Simulation summary

Calculations on GeSi7 in R3 with WC yield an electronic density of states near the Fermi level (within about 0.4 eV) of 0.131 states/eV per atom.

With PET-MAD-S 1.6 (machine-learned potential), we obtain for W3Pd2GeSi3 in Fmm2 (remark: doubtful: it relaxed to a cell whose proportions differ from the given one's by over 8%) a bulk modulus B of 207 GPa.

Experimentally, SrTiO3 (Pm-3m) has a volume of 11.91 Å³/atom (diffraction). With PBEsol+U, we obtain for cubic SrTiO3 in Pm-3m an atomic volume of 12 Å^3/atom.

Calculations on P replacing Si (P_{Si}) (site 2 of 3) in NbSi3C4 in P3m1 (1 in 12) with DFT (r2SCAN) yield a cell length a of 3.118 Å, a unit-cell parameter c of 10.66 Å, an average distance from the dopant site to its 4 nearest neighbors of 1.820 Å and a volume change per atom of -0.608 %.